DFT results

mBJ gives Hf2ZrSnS8 in I-42m a directional harmonic mean hole mass ⟨1/mh*⟩⁻¹ of 0.777 m₀.
PBE+D3(BJ) predicts that PbGeI6 in P312 has a ΔHf of -0.59 eV atom⁻¹.
GGA-PBE gives SiSn in R-3m (+2% biaxial strain in the (11-20) plane) a frequency of the lowest Γ-point optical mode (negative values denote imaginary frequencies) of 54.89 cm^-1.
r²SCAN predicts that a freestanding sheet of ZrSiTe has a unit cell dimension a of 3.680 angstrom, an average nearest-neighbor distance of 2.789 angstrom and a thickness t measured between outermost atomic centres of 7.037 angstrom.
GGA-PBE gives lead lanthanum zirconium oxide (PbLa2ZrO6) in I-42m (remark: doubtful) a directional harmonic mean hole mass ⟨1/mh*⟩⁻¹ of 0.900 m₀.
PBE+D3(BJ) predicts that BiSb3SeTe5 in R3m (+2% biaxial strain in the (0001) plane, other dimensions held) has a strain energy per atom of 7.485 meV/atom and an average of the two in-plane principal stresses (tension taken as positive) of 1.860 GPa.
GGA-PBEsol predicts that GaB2Al3P6 in P31m has a calculated Eg^dir of 1.312 eV.
PET-OMat-S (machine-learned potential) gives intermetallic Ni3Cu3Al2 in R-3m an elastic constant C11 of 272.7 GPa, an elastic constant C12 of 118.3 GPa, an elastic constant C13 of 84.80 GPa, an elastic constant C33 of 295.5 GPa and an elastic constant C44 of 37.68 GPa.
rSCAN gives tetragonal GeO2 (remark: doubtful: it includes the strain energy of another functional's geometry) a ΔHf of -1.83 eV atom⁻¹. Experiment gives it a formation enthalpy of -580.1 kJ/mol (298.15 K).
MACE-MPA-0 (machine-learned potential) predicts that Ga3LuO6 in R3 (remark: without LO-TO splitting) has a top zone-centre optical mode of 631 cm^-1.
SevenNet-l3i5 (machine-learned potential) predicts that B20 MnSi has an average volume per atom of 11.5 Å3/atom. Measurements on it find a volume of 11.84 Å³/atom (diffraction).
GGA-PBEsol gives pyrochlore In2Si2O7 (at 6 GPa) a calculated E_gap of 2.11 eV.
LDA gives rubidium strontium lead bromide (Rb2SrPbBr6) in P2_1/c (-3.6% uniaxial strain along [100], other dimensions held) a calculated E_gap of 2.43 eV.
r²SCAN gives indium copper oxide (InCuO) in Pma2 (remark: doubtful: it includes the strain energy of another functional's geometry) a ΔHf of -0.54 eV atom⁻¹.
LDA gives ZrTi2N3 in C2/m (Immm order) a calculated E_gap of 0.00 eV.
GGA-PBEsol predicts that barium zirconium lead oxide (Ba2ZrPbO6) in Fm-3m has a frequency of the lowest Γ-point optical mode (negative values denote imaginary frequencies) of -104.1 cm^-1.
r²SCAN gives NbW2Mo2 in Cm (+3.6% biaxial strain in the (001) plane) a unit cell dimension a of 13.60 angstrom, a b lattice parameter of 4.670 angstrom, a length of lattice vector c of 2.682 angstrom, a volumetric mass density of 12.86 g/cc, an average nearest-neighbor distance of 2.682 angstrom and a smallest first-neighbour distance of niobium of 2.682 angstrom.
PET-OMAD-S (machine-learned potential) gives hafnium zirconium silicide (HfZr3Si8) in Amm2 a frequency of the lowest Γ-point optical mode (negative values denote imaginary frequencies) of 136.0 cm^-1.
PBE+D3(BJ) gives indium gallium sulfide (InGaS2) in P-6m2 (on the lattice of InGaSe2) an average nearest-neighbor distance of 2.493 angstrom and a mean bond length between the S site and its 3 nearest neighbours of 2.493 angstrom.
GGA-PBEsol predicts that lithium platinum oxide (Li8PtO6) in R-3 has a frequency of the lowest Γ-point optical mode (negative values denote imaginary frequencies) of 190.4 cm^-1, an average high-frequency dielectric constant of 3.996, an orientationally averaged refractive index in the long-wavelength limit of 1.999 and a refractive index difference ne − no of 0.047.
rev-vdW-DF2 predicts that a freestanding sheet of GeSb2Se2Te2 (remark: doubtful) has an electron affinity of 5.50 eV.
rSCAN gives Hf5N5O2 in C2/m (+1.6% biaxial strain in the (001) plane) an average volume per atom of 11.7 Å3/atom.
revPBE+D3(BJ) gives tetragonal SiS2 (-0.8% biaxial strain in the (001) plane) (remark: doubtful: it relaxed to a cell whose proportions differ from the given one's by over 8%) an average volume per atom of 19.8 Å3/atom. When unstrained SiS2 (I-42d) is measured, the volume is 21.34 Å³/atom (diffraction).
GGA-PBE predicts that magnesium cadmium zinc selenide (MgCd2ZnSe4) in I-4 (-1.2% biaxial strain in the (001) plane) has a perpendicular strain ε⊥ along the (001) normal of 1.605 %.
GGA-PBEsol predicts that CaSO4 in F-43m (at 1 GPa) (remark: doubtful) has a directional harmonic mean hole mass ⟨1/mh*⟩⁻¹ of 3.688 m₀.
GGA-PBE predicts that indium gallium phosphide (In2Ga3P5) in C2 (on the lattice of In2Ga3As5) has an elastic Debye temperature θD of 337.3 K.
GGA-PBE predicts that GeSi2N4 in P2_1/m (+0.8% uniaxial strain along [001]) has a longest Si bond length in the first coordination shell of 1.764 angstrom and a ⟨ε⊥⟩ of -0.224 %.
GFN1-xTB (tight binding) gives In2Ga2N3As in Pmm2 an average volume per atom of 16.8 Å3/atom.
r²SCAN gives mercury sulfide (HgS) in P6_3mc (+2.25% biaxial strain in the (0001) plane) a strain energy per atom of 6.851 meV/atom and an average of the two in-plane principal stresses (tension taken as positive) of 1.986 GPa.
LDA predicts that orthorhombic perovskite MgTiO3 in Pnma has a ΔHf of -3.30 eV atom⁻¹. Experimentally, MgTiO3 (geikielite, R-3) has a formation enthalpy of -1572.6 kJ/mol (298.15 K).
r²SCAN gives CuCd in Fd-3m an electronic density of states near the Fermi level (within about 0.2 eV) of 0.252 states/eV per atom and a ⟨vF⟩ of 14.15 10⁵ m/s.
HSE03 predicts that strontium aluminum niobium oxide (Sr2AlNbO6) in P4/mmm has a calculated E_gap of 1.54 eV.